DFT results

| compound | symmetry | functional | result | expt. |
|---|---|---|---|---|
| Ga2TiI6 | P21/c | DFT-HSE06 | theoretical smallest valence-to-conduction band separation at the same k-point 1.08 eV | - |
| BeIn$_{2}$S$_{4}$ | I$\bar{4}$2m, No. 121 | DFT-HSE06 | theoretical smallest valence-to-conduction band separation at the same k-point 2.77 eV; crystallographic density D$_{x}$ 3.81 g/cc; decomposition energy (negative if stable) 0 meV atom⁻¹ | - |
| Ac$_{2}$SeF$_{4}$ | P4mm, No. 99 | r²SCANh | theoretical smallest valence-to-conduction band separation at the same k-point 3.59 eV; crystallographic density D$_{x}$ 6.93 g/cc; decomposition energy (negative if stable) 218 meV atom⁻¹ | - |
| RbFeBrCl$_{2}$ | I4/mcm, No. 140 | DFT-r2SCAN | theoretical smallest valence-to-conduction band separation at the same k-point 1.07 eV | - |
| Ba$_{2}$IBrF$_{2}$ | P4/nmm, No. 129 | DFT-r2SCAN | theoretical smallest valence-to-conduction band separation at the same k-point 4.74 eV | - |
| CdZnCl$_{4}$ | I$\bar{4}$, No. 82 | r²SCAN+rVV10 | theoretical smallest valence-to-conduction band separation at the same k-point 4.00 eV | - |
| ScOBr | Pmmn, No. 59 | DFT-HSE06 | theoretical smallest valence-to-conduction band separation at the same k-point 4.86 eV | - |
| SrLu$_{2}$O$_{4}$ | Cmcm, No. 63 | r²SCANh | theoretical smallest valence-to-conduction band separation at the same k-point 4.53 eV; crystallographic density D$_{x}$ 8.47 g/cc; decomposition energy (negative if stable) 35 meV atom⁻¹ | - |
| Na$_{4}$Cu$_{4}$Se$_{3}$S | P6$_{3}$/mmc, No. 194 | DFT-r2SCAN | theoretical smallest valence-to-conduction band separation at the same k-point 0.55 eV | - |
| Ba2CuReO6 | Fm-3m | DFT-r2SCAN | theoretical smallest valence-to-conduction band separation at the same k-point 0.40 eV | - |
| AgAs$_{2}$O$_{6}$ | C2/c, No. 15 | DFT-r2SCAN | theoretical smallest valence-to-conduction band separation at the same k-point 0.70 eV | - |
| Rb2AgTaS4 | Fddd | DFT-HSE06 | theoretical smallest valence-to-conduction band separation at the same k-point 3.32 eV; theoretical E$_{g}$^SOC 3.13 eV; crystallographic density D$_{x}$ 3.92 g/cc; decomposition energy (negative if stable) 28 meV atom⁻¹ | - |
| Ge4AsPS4 | C2/m | DFT-HSE06 | theoretical smallest valence-to-conduction band separation at the same k-point 1.08 eV | - |
| CuCrS$_{2}$ | R3m, No. 160 | DFT-HSE06 | theoretical smallest valence-to-conduction band separation at the same k-point 2.21 eV | CuCrS2 (R3m): smallest direct gap = 1.21 eV (nanostructure, UV-vis-NIR absorption) |
| Cs$_{2}$CuBeF$_{6}$ | R$\bar{3}$m, No. 166 | DFT-r2SCAN | theoretical smallest valence-to-conduction band separation at the same k-point 1.99 eV | - |
| Na5InO4 | Cc | DFT-r2SCAN | theoretical smallest valence-to-conduction band separation at the same k-point 2.29 eV | - |